{"formula": "Rb(H2SeO3)(HSeO3)", "sg": "P2_12_12_1, no. 19", "xc": "r²SCAN+D4", "volume [Å³/atom]": 13, "lab value": "volume 13.84 Å³/atom (diffraction)"}
{"formula": "UB2", "sg": "P6/mmm", "xc": "r²SCAN-L", "spin moment of U [μB]": 0.00}
{"formula": "K2CuNbS4 (potassium copper niobium sulfide)", "sg": "Fddd, no. 70", "xc": "optB88-vdW", "volume [Å³/atom]": 26, "lab value": "volume 26.50 Å³/atom (diffraction)"}
{"formula": "rhombohedral CsGeI3", "xc": "r²SCAN+D3", "lattice constant a [Å]": 8.358, "lattice constant c [Å]": 10.614, "lab value": "a = 8.358, c = 10.61 Å (293 K, diffraction)"}
{"formula": "tetragonal CsAuBr3 perovskite", "xc": "r²SCAN+rVV10, corrected for spin-orbit coupling", "calculated least direct gap [eV]": 0.45, "lab value": "band gap 1.6 eV"}
{"formula": "TlAgTe2 (thallium silver telluride)", "sg": "I-4m2, no. 119", "xc": "B3LYP", "lattice constant a [Å]": 3.695, "lattice constant c [Å]": 19.070, "lab value": "a = 3.92, c = 15.22 Å (diffraction)"}
{"formula": "calomel (HgCl)", "xc": "DFT (r2SCAN)", "cohesive energy [eV per atom]": 1.57, "lab value": "cohesive energy 631.21 kJ/mol for Hg2Cl2 (298 K)"}
{"formula": "tetragonal BiOCl", "sg": "P4/nmm, no. 129", "xc": "PBE+D3", "remark": "without LO-TO splitting", "highest zone-center phonon frequency [cm-1]": 465}